Computed values

- Ti₃HfSi₄ (space group Pmmm, #47): PET-OMat-S (machine-learned potential) average volume per atom 15.4 Å3/atom
- Ta2WTiSi4 (space group Pmm2): r2SCAN meta-GGA average volume per atom 15.3 Å3/atom
- NaH (sodium hydride) (space group Fm3̄m, #225), under uniaxial strain of +2.4% in the [001] direction: DFT-LDA average volume per atom 13.2 Å3/atom; vs experiment: unstrained NaH (Fm-3m): volume = 14.53 Å³/atom (diffraction)
- Hf2ZrTiO8 (space group P2/m), +1% uniaxial strain along [001]: DFT (PBEsol) average volume per atom 12.0 Å3/atom
- half-Heusler BiCoZr: DFT-LDA average volume per atom 18.9 Å3/atom
- Cd₂SSe (space group P3m1, #156), +0.75% (0001) biaxial strain: PBE+D4 average volume per atom 27.2 Å3/atom
- Ta₃NbSi₄ (space group Pmmm, #47): PET-OMAD-S (machine-learned potential) average volume per atom 15.4 Å3/atom
- Zr₇P₄O₈ (space group P1̄, #2): SevenNet-0 (machine-learned potential) average volume per atom 16.5 Å3/atom
- Ni₈PtFe₃ (space group Pmmm, #47): PET-OMat-S (machine-learned potential) average volume per atom 11.5 Å3/atom
- YPtBi (yttrium platinum bismuthide) (space group F4̄3m, #216), under uniaxial strain of -2% in the [111] direction: DFT (PBE) average volume per atom 25.4 Å3/atom
- HfTi3O8 (space group C2/m): GFN1-xTB (tight binding) average volume per atom 9.7 Å3/atom
- NbSi4C5 (space group R3m): GFN1-xTB (tight binding) average volume per atom 11.8 Å3/atom
- ZnMgO₂ (space group Pmn2₁, #31): DFT-LDA average volume per atom 11.6 Å3/atom
- VZr₆HfN₈ (space group P2/m, #10): PET-OMat-S (machine-learned potential) average volume per atom 11.7 Å3/atom
- HfZrO₄ (HZO) (space group C2/m, #12): DFT (PBE) average volume per atom 11.0 Å3/atom
- cubic perovskite barium ruthenate (space group Pm3̄m, #221): DFT (PBEsol) average volume per atom 12.5 Å3/atom; vs experiment: BaRuO3 (R-3m): volume = 13.78 Å³/atom (diffraction)
- W₂SeTe₃ (space group P3m1, #156): PBE+D3(BJ) average volume per atom 23.1 Å3/atom
- Ga₄TeSe₃ (space group P3m1, #156): vdW-DF-cx average volume per atom 26.7 Å3/atom
- NbTa₂C₃ (space group Immm, #71), under uniaxial strain of -1.2% in the [100] direction: MACE-MPA-0 (machine-learned potential) average volume per atom 11.2 Å3/atom
- AuCoGe₂ (space group Pmn2₁, #31), under uniaxial strain of -3% in the [100] direction: DFT (PBE) average volume per atom 16.0 Å3/atom
- MoSnO₅ (space group P2₁/m, #11), +1.6% (001) biaxial strain: rev-vdW-DF2 average volume per atom 12.9 Å3/atom
- zinc-blende SiGe (space group F-43m): GFN1-xTB (tight binding) average volume per atom 23.1 Å3/atom
- ZrHfN₂ (space group P4/nmm, #129): SevenNet-0 (machine-learned potential) average volume per atom 12.0 Å3/atom
- Ta₂O₅ (tantalum(V) oxide) (space group Pmmn, #59): MACE-MPA-0+D3(BJ) (machine-learned potential) average volume per atom 14.1 Å3/atom; vs experiment: Ta2O5 (Pmmm): volume = 12.73 Å³/atom (diffraction)
- Cr2Te3 (space group R-3), -1% biaxial strain in the (11-20) plane: MACE-MPA-0 (machine-learned potential) average volume per atom 25.4 Å3/atom; vs experiment: unstrained Cr2Te3 (P-31c): volume = 24.27 Å³/atom (diffraction)
- CSiO₄ (space group C222₁, #20): DFT (PBE) average volume per atom 10.6 Å3/atom
- Ga₂TeSe (space group P6̄m2, #187), under an applied pressure of 2 GPa: PBE+D3(BJ) average volume per atom 25.8 Å3/atom
- cubic barium tin oxide (space group Pm3̄m, #221), under uniaxial strain of -1% in the [001] direction: DFT (PBEsol) average volume per atom 14.0 Å3/atom; vs experiment: unstrained BaSnO3 (Pm-3m): volume = 13.87 Å³/atom (diffraction)
- TaZrSiGe (space group Pmm2, #25), under an applied pressure of 8 GPa: PET-OMAD-S (machine-learned potential) average volume per atom 16.2 Å3/atom
- WGeSi (space group P4/mmm, #123): DFT (PBEsol) average volume per atom 14.2 Å3/atom
- LaYO₃ (lanthanum yttrium oxide) (space group Cm, #8): PET-OMat-S (machine-learned potential) average volume per atom 15.5 Å3/atom
- L21 GaMnNi₂, +1.5% (111) biaxial strain: DFT (PBEsol) average volume per atom 11.9 Å3/atom